At the r2SCAN+SOC level, negative charge carriers (e⁻) in AgCdInSe$_{3}$ (space group Cm) (remark: The undoped crystal's own electrons and holes change the coefficient by 10 μV/K or more up to 10¹⁸ per cm³ at 600 K and up to 10¹⁹ at 900 K, and the second set's often at heavier doping and lower temperature too. Those values hang on the gap, and on giving electrons and holes the same relaxation time. r2SCAN usually makes a gap too narrow. HSE06 gives these bands a gap of 0.71 eV) shows a 900 K Seebeck coefficient when doped to 1e+18 carriers per cubic centimeter of -91 μV/K and a 900 K Seebeck coefficient when doped to 1e+19 carriers per cubic centimeter of -118 μV/K.

At the r2SCAN+SOC level, negative charge carriers (e⁻) in MgPdF$_{6}$ (space group R$\bar{3}$) (remark: The electrons are so heavy that they may hop rather than move in bands, which the calculation assumes) shows a 900 K Seebeck coefficient when doped to 1e+18 carriers per cubic centimeter of -879 μV/K, a 900 K Seebeck coefficient when doped to 1e+19 carriers per cubic centimeter of -680 μV/K, a 900 K Seebeck coefficient when doped to 1e+20 carriers per cubic centimeter of -482 μV/K and a 900 K Seebeck coefficient when doped to 1e+21 carriers per cubic centimeter of -282 μV/K.

According to r2SCAN+rVV10, Sr3Si2P4 (space group C2/c) (at 300 K) has an ω at 50% κ$_{ph}$ accumulation of 46 cm-1 and an ω at 90% κ$_{ph}$ accumulation of 115 cm-1.

At the r2SCAN+U+rVV10 level, C$_{4}$H$_{6}$NiO$_{6}$ (space group P2$_{1}$/c) shows a vib. free energy (50 K) of 187 meV per atom, a vib. free energy (100 K) of 186 meV per atom, a vib. free energy (200 K) of 181 meV per atom, a vib. free energy (298 K) of 172 meV per atom, a vib. free energy (600 K) of 121 meV per atom and a vib. free energy (1000 K) of 15 meV per atom.

According to r2SCAN meta-GGA, CuAu-ordered CuAlS$_{2}$ (remark: without LO-TO splitting) has a highest phonon wavenumber at q = 0 (without LO–TO splitting) of 457 cm-1. In experiments on CuAlS2 (I-42d), the highest zone-centre phonon is 446 cm⁻¹ (single crystal, 300 K, Raman scattering).

According to HSE06+SOC, electrons in HgTiO3 (space group R-3c) has a 900 K Seebeck coefficient when doped to 1e+18 carriers per cubic centimeter of -546 μV/K, a 900 K Seebeck coefficient when doped to 1e+19 carriers per cubic centimeter of -350 μV/K, a 900 K Seebeck coefficient when doped to 1e+20 carriers per cubic centimeter of -171 μV/K and a 900 K Seebeck coefficient when doped to 1e+21 carriers per cubic centimeter of -103 μV/K.

At the r2SCAN+rVV10 level, Ba$_{5}$CrN$_{5}$ (space group C2/m) (at 300 K) shows an ω at 50% κ$_{ph}$ accumulation of 30 cm-1 and an ω at 90% κ$_{ph}$ accumulation of 73 cm-1.

At the r2SCAN+SOC level, SrZnSbF (space group P4/nmm) (remark: The undoped crystal's own electrons and holes change the coefficient by 10 μV/K or more up to 10¹⁹ per cm³ at 300 K, up to 10²⁰ at 600 K and up to 10²⁰ at 900 K, and the second set's often at heavier doping and lower temperature too. Those values, of which some even have their sign reversed, hang on the gap, and on giving electrons and holes the same relaxation time. r2SCAN usually makes a gap too narrow. HSE06 gives these bands a gap of 0.35 eV) shows an intrinsic Seebeck coefficient along the a axis at 300 K of -45 μV/K, an intrinsic Seebeck coefficient along the a axis at 600 K of -33 μV/K, an intrinsic Seebeck coefficient along the a axis at 900 K of -17 μV/K, an intrinsic Seebeck coefficient along the c axis at 300 K of -109 μV/K, an intrinsic Seebeck coefficient along the c axis at 600 K of -82 μV/K and an intrinsic Seebeck coefficient along the c axis at 900 K of -58 μV/K.

According to r2SCAN+U and HSE06, MgSc$_{2}$VO$_{6}$ (space group P1) (remark: signs depend on the cell's orientation) has a d11 coefficient of 0.4 pC/N, a d12 coefficient of -2.4 pC/N, a d13 coefficient of -0.8 pC/N, a d14 coefficient of 1.4 pC/N, a d15 coefficient of 7.8 pC/N and a d16 coefficient of 3.7 pC/N.

At the r2SCAN meta-GGA level, the O(1s) photoemission peak of Ba$_{4}$P$_{2}$O (space group Cmce) (reference: IrO2, in space group 136) shows a BE relative to the VBM of 528.42 eV, a core-level shift of -1.58 eV, a ΔBE (initial-state contribution) of -2.52 eV and a final-state part of the XPS binding energy shift of 0.94 eV.

At the r2SCAN+SOC level, negative charge carriers (e⁻) in K$_{2}$Ba$_{3}$Cu$_{2}$Sb$_{2}$S$_{10}$ (space group C2/m) shows a 600 K Seebeck coefficient when doped to 1e+18 carriers per cubic centimeter of -671 μV/K, a 600 K Seebeck coefficient when doped to 1e+19 carriers per cubic centimeter of -473 μV/K, a 600 K Seebeck coefficient when doped to 1e+20 carriers per cubic centimeter of -278 μV/K and a 600 K Seebeck coefficient when doped to 1e+21 carriers per cubic centimeter of -99 μV/K.

According to r2SCAN+U, La$_{2}$ScTiO$_{6}$ (space group P2$_{1}$/c) has a formation energy of -3.75 eV atom⁻¹.

At the r2SCAN meta-GGA level, Pb3ZrTi2O9 (space group Cm) shows an E above hull of 20 meV per atom, an E$_{coh}$ of 5.86 eV atom⁻¹, a density of 7.83 g/cc and a formation energy per atom including spin-orbit coupling of -2.526 eV atom⁻¹.

According to r2SCAN meta-GGA, layered perovskite LiLaTiO$_{4}$ has a maximum phonon frequency of 886 cm-1, a highest LO phonon frequency at Γ of 886 cm-1, an arithmetic mean of the phonon frequencies of 350 cm-1, a Debye characteristic temperature from the first moment of the phonon spectrum of 672 K, a widest gap in the phonon density of states of 0 cm-1 and a zero-point energy (ZPE) of 65.2 meV per atom.

At the r2SCAN meta-GGA level, La3GaO6 (space group Cmc21) shows an average self-force constant of La of 199 N/m, an average self-force constant of Ga of 343 N/m and an average self-force constant of O of 149 N/m.

According to r2SCAN meta-GGA, Mg$_{2}$Cr$_{3}$VS$_{8}$ (space group R$\bar{3}$m) (remark: without LO-TO splitting) has a highest phonon wavenumber at q = 0 (without LO–TO splitting) of 383 cm-1.